First-principles data

formula  space group  system  theory  result  lab value
Ga3ScO6  Cm  at 4 GPa  r2SCAN  calculated E_g^dir 3.382 eV  -
Cu3Au-type TiZn₃  -  -  LDA  cell volume per atom 13.8 Å3/atom  volume 15.20 Å³/atom (diffraction)